thulium nickel borocarbide [I4/mmm] by DFT (LDA) (remark: 4f moments left out) -> net spin moment 0.00 Bohr magnetons per atom
Ti₂AlN MAX phase by HSE06+D3 -> second-order elastic constant C33 357 GPa, second-order elastic constant C44 162 GPa, second-order elastic constant C66 157 GPa
chalcopyrite copper indium ditelluride by r2SCAN0 -> second-order elastic constant C33 69.1 GPa, second-order elastic constant C44 31.2 GPa, second-order elastic constant C66 31.1 GPa
Eu₂ZnGe₂OS₆ [P-42₁m] by HSE06+D3 -> net spin moment 1.17 Bohr magnetons per atom
B33 HfPt by DFT (r2SCAN) -> length of lattice vector a 3.379 Å, unit cell dimension b 10.314 Å, cell parameter along the c axis 4.271 Å
Ruddlesden–Popper Sr₃Ti₂O₇ by rVV10 -> length of lattice vector a 3.938 Å, cell parameter along the c axis 20.543 Å [observed: a = 3.899, c = 20.308 Å (Ruddlesden-Popper n=2)]
hauerite (MnS2) [Pa-3] by PBE+D3 -> ΔE_f -0.61 eV per atom [observed: formation enthalpy -0.7732 eV/atom (hauserite, 298.15 K)]
PbAlO(BO₃) [Pnma] by r2SCAN+D3 -> polycrystalline shear modulus G 55.4 GPa, Young's modulus (isotropic average) 139 GPa, isotropic transverse contraction ratio 0.250, second-order elastic constant C11 93.7 GPa, second-order elastic constant C12 39.9 GPa, second-order elastic constant C13 91.3 GPa
olivine-type Mg₂GeSe₄, on the r2SCAN structure by DD-r2SCANH with spin-orbit coupling -> calculated direct band gap 2.87 eV [observed: band gap 2.02 eV (orthorhombic, single crystal)]
ZrW2O8 [P213] by r2SCAN+D4 -> calculated band gap 4.18 eV [observed: band gap 4.0 eV (powder)]
HfAu [P4/nmm] by optB86b-vdW -> mean atomic volume 19.1 Å³ per atom
CeRh₃ [Pm-3m] by OFR2 -> ΔE_f -0.60 eV per atom
LiI [Fm-3m] by PBE0 -> calculated direct band gap 6.00 eV [observed: band gap 5.9 eV]
EuCdGeS4 [Ama2], on the r2SCAN structure by HISS -> calculated direct band gap 2.75 eV [observed: band gap 2.5 eV (orthorhombic)]
monoclinic sodium metathioantimonite [C2/c], on the r2SCAN structure by r2SCANh -> calculated band gap 1.65 eV [observed: band gap 1.73 eV (monoclinic, powder, 300 K, UV-Vis diffuse reflectance)]
CeOs₄P₁₂ [Im-3] by PBEsol, Reuss's bound at 300 K, on the crystal relaxed again in that -> bulk modulus B_0 186 GPa [observed: bulk modulus 150 GPa (filled skutterudite, LaFe4P12 type, x-ray diffraction)]